[r²SCAN+SOC] TiCoNi2 (P4/mmm), -2% biaxial strain parallel to (001): net spin moment = 0.21 μB per atom
[r²SCAN] cadmium zirconate (R-3c): harmonic mean of the directional hole effective masses = 2.241 m_e
[HSE] CdRuNi2C (P4/mmm): electronic density of states near the Fermi level (within about 0.2 eV) = 0.115 states/eV per atom
[r²SCAN] In7GaN5Sb3 (R3m): volumetric mass density = 6.439 g/cm³, mean NN distance = 2.239 Å, a-axis lattice constant = 3.541 Å, unit-cell edge length c = 93.25 Å, mean distance between the nitrogen site and the 4 closest atoms = 2.165 Å
[GGA-PBEsol] V2Ru (I4/mmm): θD from elastic constants = 515.4 K
[r²SCAN] Hg3Zn3Se4Te2 (P3m1), +1% biaxial strain parallel to (0001): ΔE vs. the undeformed cell = 1.453 meV/atom, mean in-plane stress σ∥ (positive = tensile) = 0.859 GPa
[GGA-PBEsol] CaZrN2 (P4/nmm): computed band gap = 1.42 eV
[r²SCAN] BaMg2Si2O7 (C2/c), uniaxial [100] strain of +2%, laterally clamped: mean NN distance = 1.774 Å, minimum distance from Mg to its nearest neighbors = 1.958 Å, maximum first-shell bond length around magnesium = 2.231 Å
[r²SCAN] Ga2Sn4BiAs (P1): K0 = 45 GPa
[MACE-MPA-0 (machine-learned potential)] YZrPt6 (P4/mmm): Voigt–Reuss–Hill shear modulus = 88.30 GPa, Young's modulus (Voigt–Reuss–Hill average) = 232.4 GPa, elastic tensor component C11 = 299.3 GPa, elastic tensor component C12 = 165.4 GPa, elastic tensor component C13 = 164.7 GPa, elastic tensor component C33 = 305.7 GPa
[HSE06+D3(BJ)] C2I4O2Pt2 (C2/c), under 4 GPa pressure: computed band gap = 2.17 eV
[r²SCAN] Ge7S2SeTe4 (R3m), -0.8% biaxial strain in the (0001) plane: ΔE vs. the undeformed cell = 1.020 meV/atom, mean in-plane stress σ∥ (positive = tensile) = -0.770 GPa
[DFT-LDA] Ga2Te2ClBr (Cm): harmonic mean of the directional hole effective masses = 0.522 m_e
[GGA-PBEsol] Mn2IrNi3Ga2 (P-4m2) (remark: doubtful: it relaxed to a cell whose proportions differ from the given one's by over 8%): net spin moment = 0.98 μB per atom
[PET-OMat-S (machine-learned potential)] MgHg2S3 (Cc): formation energy = -0.55 eV/atom
[PET-OMat-S (machine-learned potential)] NiPt4Al5 (P3m1): elastic tensor component C44 = 16.79 GPa, VRH Poisson's ratio = 0.397, polycrystalline longitudinal sound velocity = 4.032 km/s, polycrystalline transverse sound velocity = 1.666 km/s, θD from elastic constants = 227.6 K
[HSE12+SOC] Ti4Ir2Si3Ge (Imma): electronic density of states near the Fermi level (within about 0.4 eV) = 0.265 states/eV per atom
[MS-B86bl] Heusler MnFe2Si, +3% biaxial strain parallel to (001): net spin moment = 0.75 μB per atom; vs lab value: unstrained MnFe2Si (Fm-3m): saturation moment per atom = 0.4625 μB (2 K, spontaneous magnetization)
[HSE] rhombohedral lanthanum aluminum oxide: formation energy = -3.50 eV/atom; vs lab value: formation enthalpy = -3588 kJ/mol for La2Al2O6 (298 K)
[PET-OMat-S (machine-learned potential)] CrMn2Ir (Fm-3m): minimum optical phonon frequency ω_min at the Γ point (imaginary modes negative) = 184.2 cm-1
[HSE06+D3(BJ)] Bi2Sb2Se3Te3 (P2/m): computed band gap = 0.28 eV
[BLYP] HT-TiPtGe (remark: doubtful: it includes the strain energy of another functional's geometry): formation energy = -0.59 eV/atom
[PET-OMat-S (machine-learned potential)] Mo5Cu2 (C2/m) (remark: without LO-TO splitting): highest phonon wavenumber at q = 0 (without LO–TO splitting) = 236 cm-1
[MACE-MPA-0 (machine-learned potential)] PbPr2Sc2O7 (I4/mmm): elastic tensor component C44 = 19.61 GPa, VRH Poisson's ratio = 0.365, polycrystalline longitudinal sound velocity = 5.538 km/s, polycrystalline transverse sound velocity = 2.557 km/s, θD from elastic constants = 352.1 K